Simulation summary

Formula & Space group & Case & Theory & Remark & Result & expt. \\
\hline
tetragonal Cu$_2$InBSe$_4$ & #82 & - & r2SCAN+rVV10 & - & formation energy -0.34 eV per atom & - \\
rhombohedral Ti$_3$Co$_4$Zn & #166 & - & G0W0@r2SCAN & - & lifetime of electrons at 2 eV by G0W0 7.8 fs; inelastic mean free path of electrons at 2 eV by G0W0 1.2 nm; inelastic mean free path of electrons at 5 eV by G0W0 0.9 nm; lifetime of holes at 2 eV by G0W0 8.0 fs; inelastic mean free path of holes at 2 eV by G0W0 0.96 nm & - \\
W2Mo3Si3 & Ibam & - & r2SCAN meta-GGA & - & ratio of the second-greatest to the greatest of the three principal plasma energies 0.96; share of sunlight that a flat surface absorbs 38 %; transmittance of daylight through a film 200 nm thick 0.00 %; plasmonic quality −ε1/ε2 at 555 nm 0.00; reflectance at 555 nm 53 %; contrast of the reflectance between polarisations at 555 nm 6 points & - \\
MoNi5Cu2 & I4/mmm & spin-orbit: if heavy & isotropic Eliashberg theory in r2SCAN & - & superconducting temperature by isotropic Eliashberg theory in r2SCAN, with any correction for spin-orbit coupling 0.0 K & - \\
hexagonal Ca$_3$PtIn$_3$Ge$_2$ & #189 & - & r2SCAN meta-GGA & - & net magnetic moment 0.00 μB per atom & - \\
cubic Ni$_2$SiO$_4$ (nickel(II) orthosilicate) & #227 & - & derived from displacements and Berry phases for the dielectric response (r2SCAN+U) & - & mean frequency of the polar vibrations 420 cm⁻¹ & - \\
LaNbSi3 & P63/mmc & - & r2SCAN with the coupling to phonons & - & Sommerfeld coefficient γ in r2SCAN 12.74 mJ/(mol K²) & - \\
cubic TaV$_3$ & #225 & - & r2SCAN meta-GGA & - & shear modulus 61 GPa; Young's modulus 161 GPa & - \\
monoclinic Ba$_2$P$_2$Se$_6$ (barium hexaselenodiphosphate(IV)) & #14 & - & HSE06 with spin-orbit coupling where it matters, averaged at 300 K & - & mean hole mass in HSE06 1.87 mₑ & - \\
GaSbTe & Pnma & - & HSE06 hybrid DFT & - & calculated band gap 1.02 eV & - \\
BaPd3Ge & Imma & - & r2SCAN meta-GGA & - & shear modulus 27 GPa; Young's modulus 73 GPa & - \\
Ho5S7 & C2/m & (101) surface & r2SCAN meta-GGA & - & work function 3.87 eV & - \\
orthorhombic Sr$_2$Mn$_2$O$_5$ & #55 & (130) slab & r2SCAN meta-GGA & - & surface energy 1.12 J/m² & - \\
monoclinic MnBO$_3$ & #15 & - & r2SCAN meta-GGA & - & bulk modulus 159 GPa & - \\
cupromolybdite (Cu$_3$Mo$_2$O$_9$) & - & - & r2SCAN+U & - & volume 13.9 Å³ per atom & volume 13.74 Å³/atom (diffraction) \\
monoclinic CrP$_2$O$_7$ & #4 & - & r2SCAN meta-GGA & without scattering by spins & lattice thermal conductivity along a at 300 K by the Boltzmann equation in r2SCAN 5.85 W/(m K); lattice thermal conductivity along b at 300 K by the Boltzmann equation in r2SCAN 3.22 W/(m K); lattice thermal conductivity along c at 300 K by the Boltzmann equation in r2SCAN 4.00 W/(m K); mean lattice thermal conductivity with one isotope of each element at 300 K by the Boltzmann equation in r2SCAN 4.17 W/(m K); lattice thermal conductivity in its best direction at 300 K by the Boltzmann equation in r2SCAN 6.06 W/(m K) & - \\
stannite CuZn$_2$InS$_4$ & - & - & r2SCAN's bands fitted to HSE06's (with spin-orbit coupling) & - & band gap of the bands used, in HSE06 with spin-orbit coupling 2.20 eV & - \\
antiperovskite La$_3$SnC & - & - & r2SCAN+rVV10 & - & shear modulus 45 GPa; Young's modulus 110 GPa & - \\
monoclinic YFeAl$_4$ & #11 & - & r2SCAN meta-GGA & - & largest atomic moment 1.85 μB; magnetisation 0.00 T; size of the spin polarisation at Fermi level 0.00 %; lead of parallel spins over the best other order -104 meV per magnetic atom & - \\
rhombohedral Ca$_3$Tl$_4$ & #148 & - & r2SCAN meta-GGA & - & net magnetic moment 0.00 μB per atom & - \\
Sc2Ni3 & Cmce & - & r2SCAN meta-GGA & - & net magnetic moment 0.00 μB per atom & - \\
AgZn2InTe4 & I-4 & - & r2SCAN with the gap of HSE06, with independent particles & - & highest principal long-wave refractive index 2.87; energy of the single oscillator that stands for its dispersion 3.7 eV & - \\
cubic Laves phase HfW$_2$ & - & - & DFT (PBEsol) & - & logarithmic mean energy of the phonons that couple, with spin-orbit coupling 16.7 meV; product of λ and the phonons' mean square energy, with spin-orbit coupling 66 meV² & - \\
orthorhombic Mg$_2$SnGeN$_4$ & #31 & - & strained cells' stresses (r2SCAN) & - & longitudinal modulus, as AMSET was given it 252 GPa & - \\